[WC] wurtzite magnesium telluride [P6_3mc, hexagonal], substitutional Sb on the Te site, 1 out of 18: cell spin magnetic moment = 1 Bohr magnetons, maximum local spin moment = 0.472 Bohr magnetons
[HSEsol] AlGa2N6Sc3 [P3m1, trigonal]: theoretical largest gap near E_F = 3.683 eV, theoretical E_gap (HOMO-LUMO) = 3.683 eV
[PET-OMat-S (machine-learned potential)] GeO2 [I41/amd]: volume = 10.8 A^3/atom [experiment: GeO2 (P42/mnm): volume 9.22 Å³/atom (diffraction)]
[LDA] IrNiSi2 [Pmn2_1, orthorhombic]: volume = 12.9 A^3/atom
[PBEsol] anatase hafnium oxide: volume = 13.9 A^3/atom [experiment: HfO2 (P21/c): volume 11.53 Å³/atom (diffraction)]
[PBE] FH6NaO6Te [R3, rhombohedral], neutral H monovacancy (site 1 of 2), 30-atom supercell: mean outward relaxation of the nearest neighbours around the defect = 0.177 Å, maximum change in position of a host atom = 0.177 Å
[PBE] HfSeTe [P3m1], sheet, 2 layers: DOS near E_F (about ±0.2 eV) = 0.219 states/eV per atom
[BLYP] AlGaSb2 [P-4m2, tetragonal], substitutional Pb on the Ga site, 1 out of 8 (remark: doubtful: it includes the strain energy of another functional's geometry): substitution energy E_sub = 0.96 eV
[PBEsol] MnP-type molybdenum monoarsenide: enthalpy of formation = -0.27 eV per atom
[PBEsol] (100) lutetium nickel borocarbide surface [I4/mmm, tetragonal], 5.1 Å thick layer: nearest-neighbor distance averaged over all atoms = 1.815 Å, slab thickness between the outermost nuclei = 3.609 Å, minimum distance between any two atoms = 1.449 Å
[LDA] BaO6PbSnTi [F-43m, cubic]: volume = 12.8 A^3/atom
[LDA] Cl8MgZn3 [P1, triclinic]: volume = 22.5 A^3/atom
[rev-vdW-DF2] (010) NbSi2Ti surface [Immm, orthorhombic], 6.7 Å thick layer: DOS near E_F (about ±0.2 eV) = 0.768 states/eV per atom
[PBE] (001) CN2Nb2V surface [I4/mmm, tetragonal], 13.4 Å thick layer: nearest-neighbor distance averaged over all atoms = 2.082 Å, slab thickness between the outermost nuclei = 11.12 Å, minimum distance between any two atoms = 1.977 Å
[PET-OMat-S+D3(BJ) (machine-learned potential)] Ag4BrCl4Cs2I [Pm, monoclinic]: enthalpy of formation = -1.09 eV per atom
[PBE] CNTi2 [P4/mmm, tetragonal], substitutional Nb on the Ti site (next to 2 C and 4 N), 1 out of 16: lattice constant a = 3.040 Å, lattice constant c = 4.296 Å, mean distance between the dopant and its 6 nearest neighbours = 2.180 Å, ΔV_atom/V_atom = 0.814 %